Calculated properties

compound	space group	case	expt.	method	remark	result
TaFeN₄	P2₁2₁2	constrained to the FeRuN₄ lattice	-	r2SCAN	-	density of states within about 0.4 eV of the Fermi level 0.428 states/eV per atom
MgSnPAs	I2₁2₁2₁	-	-	TPSS	-	mean electron mass 0.10 electron masses
Mg₃N₂	R3̄c	-	Mg3N2 (Ia-3): band gap 2.8 eV	HSE06	-	theoretical band gap 2.4 eV
LaAu4Cd3	P4/mmm	-	-	r2SCAN+D3(BJ)-ATM+SOC	-	density of states within about 0.2 eV of the Fermi level 0.409 states/eV per atom
CaRhPdGe2	I-4m2	-	-	PBEsol	-	bulk modulus 108 GPa
NbRu₈	I4/mmm	-	-	PET-OMat-S (machine-learned potential)	-	lowest optical phonon at the zone centre (negative if imaginary) 115.2 cm⁻¹
ScHfTi2N4	P2/m	-	-	r2SCAN	-	lattice constant a 5.351 Å; lattice constant b 3.098 Å; lattice constant c 5.360 Å; density 7.437 g/cm³; mean distance to the nearest neighbour 2.170 Å; β of the conventional cell 109.5 °
keatite (SiO2)	P43212	+3.6% shear strain between [001] and [110]	-	PBEsol	-	mean distance to the nearest neighbour 1.617 Å; shortest distance from Si to its first shell of neighbours 1.612 Å; longest distance from Si to its first shell of neighbours 1.631 Å
AlBN2	Pmm2	-	-	r2SCAN+rVV10	-	mean electron mass 0.47 electron masses
MgScInSiO₆	R3	constrained to the MgAlInSiO₆ lattice	-	vdW-DF-cx	-	mean electron mass 0.45 electron masses
Ta₂Ir	I4/mmm	-	-	vdW-DF-C09	-	volume 17 Å³ per atom
FeGa₅	I4/mcm	-	-	HSE06	doubtful	volume 17 Å³ per atom
MoGeO₄	I4₁md	-	-	r2SCAN	-	net moment 0.3 μB per atom
PtCuAl₆	P4/mmm	under 12 GPa pressure	-	r2SCAN	-	change in volume -8.140 %
In₃ScO₆	R3̄	-	-	r2SCAN	-	elastic constant C13 130.5 GPa; elastic constant C33 216.2 GPa; elastic constant C44 67.74 GPa; Poisson's ratio (Hill average) 0.330; longitudinal speed of sound in a polycrystal 6.378 km/s; transverse speed of sound in a polycrystal 3.213 km/s
Ba₂Fe₂OSe₂Cl₂	I4/mmm	-	-	HSE06	-	volume 23 Å³ per atom
PbSrAsSbO6	F-43m	-	-	r2SCAN	-	energy of formation -1.7 eV per atom
NbRhAuZn	I4̄m2	-	-	PET-OMat-S (machine-learned potential)	-	volume 16 Å³ per atom
ZrTiGe₂Se₂	P4mm	constrained to the ZrTiSi₂Se₂ lattice	-	r2SCAN	-	bulk modulus 114 GPa
MgSiAsP	P1	P1 site ordering, fraction of unlike pairs = 58%	-	PBEsol	-	volume 22 Å³ per atom
C7H10O5	P1	-	volume 8.71 Å³/atom (100 K, diffraction)	BEEF-vdW	-	volume 9 Å³ per atom
C18H8N4Te2	C2/m	+2% biaxial strain in the (001) plane	-	r2SCAN+D3(BJ)	-	theoretical band gap 0.0 eV
Cr₇Ge	Pm3̄	-	-	PBEsol	-	lowest optical phonon at the zone centre (negative if imaginary) 163.5 cm⁻¹
PtNi3Ge2	P4mm	-	-	PET-OMat-S (machine-learned potential)	-	elastic constant C44 8.61 GPa; Poisson's ratio (Hill average) 0.432
Pb5GeO8	P-1	-	-	r2SCAN+rVV10	-	energy of formation -1.4 eV per atom
rock salt LuBi	-	-	-	PBEsol+SOC	-	density of states within about 0.4 eV of the Fermi level 0.195 states/eV per atom
HfCo₂NiGe₂	P4̄m2	-	-	MACE-MPA-0 (machine-learned potential)	without LO-TO splitting	top optical phonon 223 cm⁻¹
MoRuCo	P63/mmc	+1.5% uniaxial strain along [1-100]	-	r2SCAN	-	volume 13 Å³ per atom
Mn₂Sn	P6̄2m	FM	Mn2Sn (P63/mmc): saturation moment per atom 0.9 μB	r2SCAN	-	net moment 2.2 μB per atom
bismuthinite (Bi₂S₃)	-	uniaxial [001] strain of -1%	unstrained Bi2S3 (Pnma): volume 25.11 Å³/atom (diffraction)	CHGNet 0.3.0+D3(BJ) (machine-learned potential)	-	volume 23 Å³ per atom
Pd2Cd	P63/mmc	-	-	r2SCAN-L	-	density of states within about 0.2 eV of the Fermi level 0.318 states/eV per atom
MgPb₂Zn₃Te₆	P3m1	-	-	PBEsol+D3(BJ)	-	hole mass (harmonic mean over directions) 0.459 m_e